DFT results

Crystal, Symmetry, Case, Functional, Remark, Result, experimental value
Sr6Pt2Pd, -, "(10-10) slab, slab thickness of about 13 Å, surface indexed in the ordered cell", r²SCAN, -, work function φ 2.7 eV, -
Ag4CuAl3, P2/m, -, MACE-MPA-0 (machine-learned potential), -, E_form 0.0 eV atom⁻¹, -
Y3Ru2Zn, P4/mmm, -, PET-OMat-S (machine-learned potential), -, volume 21 Å³ per atom, -
YPdSn, P31m, "neutral Pd-on-Y antisite, supercell of 27 atoms", HSE, -, mean density of states in a window of roughly ±0.4 eV centred on EF 0.399 states/eV per atom, -
Ac2SiBr2, P-3m1, "sheet, 3 layers", r²SCAN+D3(BJ), -, mean nearest-neighbour distance 3.192 Å; thickness t measured between outermost atomic centres 26.72 Å; average interlayer spacing 9.822 Å, -
CsMnBiCl6, P312, "(11-20) slab, 3.4 Å slab", GGA-PBEsol, -, magnetic moment per atom 0.6 μB per atom, -
Ti4SnTe8, R-3m, "neutral Ti vacancy defect (site 2 of 2), supercell of 26 atoms", HISS, "doubtful: the moment doesn't fit the electron count, so bands are partly filled on this k-mesh", calculated ε(lowest unoccupied) − ε(highest occupied) 0.000 eV; net spin magnetization integrated over the cell 1.5 μ_B; largest single-site spin moment (m_max) 0.953 μ_B, -
Lu4Rh7Ge6, Im-3m, "neutral Rh vacancy defect (6-fold site), supercell of 34 atoms", r²SCAN+SOC, -, mean density of states in a window of roughly ±0.4 eV centred on EF 0.461 states/eV per atom, -
YCrO3, Pnma, "(001) surface, 10.4 Å film", PBEsol+U, not the ground state, largest single-site spin moment (m_max) 2.835 μ_B, -
ZrCr5MoP4, Amm2, -, AM05, doubtful: it includes the strain energy of another functional's geometry, "energy of mixing ΔE_mix (reference states: ZrCr6P4 and ZrMo6P4, both in space group P-6m2) -2.829 meV/atom", -
FeRhPd, P4/nmm, "(110) surface, 7.6 Å film", r²SCAN, -, mean density of states in a window of roughly ±0.2 eV centred on EF 0.880 states/eV per atom; spin polarization near the Fermi level -29.44 %; largest single-site spin moment (m_max) 3.383 μ_B, -
Li7TaO6, R3, "Sn substituting for Li (site 1 of 3), 1 in 14", r²SCAN, -, calculated largest eigenvalue gap in the neighborhood of the Fermi level 1.879 eV; calculated ε(lowest unoccupied) − ε(highest occupied) 0.943 eV, -
Zr2FeIn, P4/mmm, "(110) slab, 8.9 Å slab", HSE, -, mean density of states in a window of roughly ±0.2 eV centred on EF 0.387 states/eV per atom; spin polarization near the Fermi level 13.29 %; largest single-site spin moment (m_max) 2.346 μ_B, -
Y3Zn2Ga, P-3m1, "(10-10) surface, 8.6 Å film", GGA-PBEsol, -, mean density of states in a window of roughly ±0.2 eV centred on EF 1.076 states/eV per atom, -
Tl2MnSnTe4, I-42m, "(100) slab, 8.4 Å slab", HISS, not the ground state, electron affinity χ 4.5 eV, -
Y4AsSe3, Cmmm, "I replacing Se (site 1 of 2), substituted fraction x = 1/12", r²SCAN, -, lattice parameter a 8.250 Å; unit-cell parameter b 11.63 Å; length of lattice vector c 4.098 Å; average bond length at the dopant site (6 nearest neighbors) 3.146 Å; relative variation of the volume per atom 1.728 %, -
Cs2SrSn2S4, C2/m, -, PET-OMat-S (machine-learned potential), without LO-TO splitting, highest phonon wavenumber at q = 0 (without LO–TO splitting) 281 cm⁻¹, -
K2CuNbSe4, Fddd, "(100) surface, 7.1 Å film", PET-MAD-S 1.6 (machine-learned potential), -, E_surf 0.9 J/m^2, -
PtNi2Ga, I-4m2, "neutral Pt-on-Ni antisite (site 2 of 2), supercell of 32 atoms", MS-PBEl, -, mean density of states in a window of roughly ±0.4 eV centred on EF 1.119 states/eV per atom, -
W2N3, Cm, "neutral W interstitial, supercell of 30 atoms", vdW-DF-cx, "doubtful: the average over energy may be far from the value at the Fermi level itself, and can even change the other way", mean density of states in a window of roughly ±0.4 eV centred on EF 0.235 states/eV per atom, -
C40 WSi2, -, "K replacing W, substituted fraction x = 1/9", HSE, -, calculated ε(lowest unoccupied) − ε(highest occupied) 0.000 eV, -
CaNi4Si2, P42/mnm, -, GGA-PBEsol, without LO-TO splitting, highest phonon wavenumber at q = 0 (without LO–TO splitting) 391 cm⁻¹, -
Cd2GeAs4, Pnma, "Hg replacing Cd, substituted fraction x = 1/8", optB88-vdW, doubtful: it includes the strain energy of another functional's geometry, substitutional energy 0.5 eV, -
Bi3SeS3, P21/m, "(010) slab, 9.6 Å slab", HSE, -, mean density of states in a window of roughly ±0.2 eV centred on EF 0.153 states/eV per atom, -
HfTi2C3, I4/mmm, -, BEEF-vdW, -, mean density of states in a window of roughly ±0.2 eV centred on EF 0.141 states/eV per atom, -
Cu14ZnGe, Amm2, "neutral Cu vacancy defect (site 1 of 7), 48 atoms per supercell, pure elements as reference", r²SCAN+D3(BJ)-ATM+SOC, doubtful: it includes the strain energy of another functional's geometry, defect formation energy 1.4 eV, -
LaScAl2, Fm-3m, "neutral Sc-on-La antisite, 64 atoms per supercell, pure elements as reference", r²SCAN-L, doubtful: it includes the strain energy of another functional's geometry, defect formation energy 0.1 eV, -
MnC2O6, R-3, "sheet, 4 layers", r²SCAN, -, ionisation energy 8.1 eV, -
Cu2SiS3, Imm2, -, HISS, -, calculated E_gap 1.7 eV, Cu2SiS3 (Cc): band gap 2.56 eV (powder)
Nb3W4, R3, "neutral W vacancy defect (site 2 of 2), Nb-rich limit, 35-atom supercell", optB88-vdW, doubtful: it includes the strain energy of another functional's geometry, defect formation energy 3.7 eV, -
TaNb2W2Mo, Cmmm, "(010) slab, 11.4 Å slab", r²SCAN+SOC, -, work function φ 4.7 eV, -
weberite-type Na2NiGaF7, -, -, GGA-PBEsol, not the ground state, largest single-site spin moment (m_max) 1.677 μ_B, -